DFT results

Formula, Space group, expt., Theory, Result
1H-CaAlSi, P6̄m2, -, DFT (r2SCAN), phonon-limited resistivity at 300 K along the most conductive direction (r2SCAN) 36.24 μΩ·cm; ratio of the largest to the smallest principal resistivity calculated with r2SCAN 3.18; phonon-limited resistivity at 77 K from the Ziman formula (r2SCAN) 9.40 μΩ·cm; r2SCAN phonon-limited TCR at 300 K 0.35 % per K; r2SCAN Drude scattering time τ at 300 K 5.5 fs; r2SCAN plasma frequency 4.34 eV
H4 Rh1 Sr2, I4/mmm, -, DFT (r2SCAN), phonon-limited resistivity at 300 K along the most conductive direction (r2SCAN) 16.74 μΩ·cm; ratio of the largest to the smallest principal resistivity calculated with r2SCAN 2.74; phonon-limited resistivity at 77 K from the Ziman formula (r2SCAN) 3.03 μΩ·cm; r2SCAN phonon-limited TCR at 300 K 0.451 % per K; r2SCAN Drude scattering time τ at 300 K 22.3 fs; r2SCAN plasma frequency 3.21 eV
Ir1 Rh1 Sc2, P4/mmm, -, DFT (r2SCAN), phonon-limited resistivity at 300 K along the most conductive direction (r2SCAN) 4.39 μΩ·cm; ratio of the largest to the smallest principal resistivity calculated with r2SCAN 1.33; phonon-limited resistivity at 77 K from the Ziman formula (r2SCAN) 0.77 μΩ·cm; r2SCAN phonon-limited TCR at 300 K 0.37 % per K; r2SCAN Drude scattering time τ at 300 K 75.8 fs; r2SCAN plasma frequency 3.51 eV
BaAlSi, P-6m2, -, DFT (r2SCAN), phonon-limited resistivity at 300 K along the most conductive direction (r2SCAN) 55.22 μΩ·cm; ratio of the largest to the smallest principal resistivity calculated with r2SCAN 3.85; phonon-limited resistivity at 77 K from the Ziman formula (r2SCAN) 13.88 μΩ·cm; r2SCAN phonon-limited TCR at 300 K 0.35 % per K; electron momentum relaxation time at 300 K (Drude model) 5.9 fs; r2SCAN plasma frequency 3.38 eV
antiperovskite Lu₃InN, Pm3̄m, -, DFT (r2SCAN), phonon-limited resistivity at 300 K along the most conductive direction (r2SCAN) 22.90 μΩ·cm; ratio of the largest to the smallest principal resistivity calculated with r2SCAN 1; phonon-limited resistivity at 77 K from the Ziman formula (r2SCAN) 3.73 μΩ·cm; r2SCAN phonon-limited TCR at 300 K 0.38 % per K; r2SCAN Drude scattering time τ at 300 K 18.7 fs; r2SCAN plasma frequency 3.38 eV
Hf1 Ni2 Si2, I4/mmm, -, DFT (r2SCAN), phonon-limited resistivity at 300 K along the most conductive direction (r2SCAN) 8.35 μΩ·cm; ratio of the largest to the smallest principal resistivity calculated with r2SCAN 1.85; phonon-limited resistivity at 77 K from the Ziman formula (r2SCAN) 1.76 μΩ·cm; r2SCAN phonon-limited TCR at 300 K 0.376 % per K; r2SCAN Drude scattering time τ at 300 K 13.4 fs; r2SCAN plasma frequency 5.51 eV
B4 Ir1 V3, P6̄m2, -, DFT (r2SCAN), phonon-limited resistivity at 300 K along the most conductive direction (r2SCAN) 25.36 μΩ·cm; ratio of the largest to the smallest principal resistivity calculated with r2SCAN 1.6; phonon-limited resistivity at 77 K from the Ziman formula (r2SCAN) 3.39 μΩ·cm; temperature coefficient of resistivity (TCR) due to electron-phonon scattering at 300 K 0.41 % per K; r2SCAN Drude scattering time τ at 300 K 13.7 fs; r2SCAN plasma frequency 3.51 eV
C49 HfSi2, Cmcm, plasma energy 1.5 eV (Drude parameters from optical data collated by Nava et al.), DFT (r2SCAN), phonon-limited resistivity at 300 K along the most conductive direction (r2SCAN) 12.11 μΩ·cm; ratio of the largest to the smallest principal resistivity calculated with r2SCAN 3.06; phonon-limited resistivity at 77 K from the Ziman formula (r2SCAN) 1.77 μΩ·cm; temperature coefficient of resistivity (TCR) due to electron-phonon scattering at 300 K 0.402 % per K; r2SCAN Drude scattering time τ at 300 K 18.5 fs; r2SCAN plasma frequency 3.97 eV
SrAg5, P6/mmm, -, DFT (r2SCAN), phonon-limited resistivity at 300 K along the most conductive direction (r2SCAN) 4.85 μΩ·cm
ScMgCd2, Fm-3m, -, DFT (r2SCAN), phonon-limited resistivity at 300 K along the most conductive direction (r2SCAN) 9.96 μΩ·cm; ratio of the largest to the smallest principal resistivity calculated with r2SCAN 1; phonon-limited resistivity at 77 K from the Ziman formula (r2SCAN) 1.80 μΩ·cm; r2SCAN phonon-limited TCR at 300 K 0.355 % per K; electron momentum relaxation time at 300 K (Drude model) 17.9 fs; r2SCAN plasma frequency 5.24 eV
H1 Li1 Pd1, P4/mmm, -, DFT (r2SCAN), phonon-limited resistivity at 300 K along the most conductive direction (r2SCAN) 2.75 μΩ·cm; ratio of the largest to the smallest principal resistivity calculated with r2SCAN 1.71; phonon-limited resistivity at 77 K from the Ziman formula (r2SCAN) 0.37 μΩ·cm; temperature coefficient of resistivity (TCR) due to electron-phonon scattering at 300 K 0.537 % per K; r2SCAN Drude scattering time τ at 300 K 28.1 fs; r2SCAN plasma frequency 6.76 eV
B1 Li1 Th1, P6̄2m, -, DFT (r2SCAN), phonon-limited resistivity at 300 K along the most conductive direction (r2SCAN) 103.80 μΩ·cm; ratio of the largest to the smallest principal resistivity calculated with r2SCAN 1.65; phonon-limited resistivity at 77 K from the Ziman formula (r2SCAN) 19.27 μΩ·cm; r2SCAN phonon-limited TCR at 300 K 0.39 % per K; r2SCAN Drude scattering time τ at 300 K 12.3 fs; r2SCAN plasma frequency 1.68 eV